Simulation summary

| compound | symmetry | case | lab value | theory | calculated band gap [eV] |
|---|---|---|---|---|---|
| AsTeI | No. 12 | - | - | HSE06 | 0.98 |
| α-cristobalite GaPO₄ | - | - | GaPO4 (P3121): band gap = 7.1 eV | r²SCAN+D4 | 5.38 |
| GeTe₂ | No. 122 | - | GeTe2 (phase not stated): optical gap = 0.7 eV (film, crystallised by annealing at 200 C, 100 nm thick, Tauc plot) | HSE06 | 0.79 |
| Pb₂BaF₆ | No. 71 | start: r²SCAN | - | GW (G0W0@r²SCAN) | 7.16 |
| RbCaF3 | I4/mcm | - | RbCaF3 (Pm-3m): band gap = 10.9 eV | r2SCAN | 7.53 |
| ZrCaGeO₅ | No. 2 | - | - | HSE06 | 5.67 |
| TlNbWO6 | Imma | - | - | r2SCAN | 3.22 |
| NiHgCs₂Cl₆ | No. 139 | - | - | HSE06 | 2.55 |
| cubic perovskite TaKO₃ | - | - | band gap = 3.6 eV (n-type) | HSE06 | 3.59 |
| NbSBr₂ | No. 5 | - | - | DD-r²SCANH with spin-orbit coupling | 1.98 |
| CsHBrCl | No. 46 | - | - | r²SCAN+rVV10 | 5.20 |
| Na3RhSi | P4/mmm | - | - | r2SCAN | 0.00 |
| Cu₂YLuS₄ | No. 156 | - | - | HSE06 | 2.31 |
| InTl₂Br₂Cl | No. 164 | - | - | HSE06 | 2.03 |
| SnTe | No. 160 | - | SnTe (NaCl type, Fm-3m): band gap = 0.18 eV (at L) | r²SCAN+rVV10 | 0.24 |
| FeF₂ | No. 61 | - | - | r²SCAN+U | 2.93 |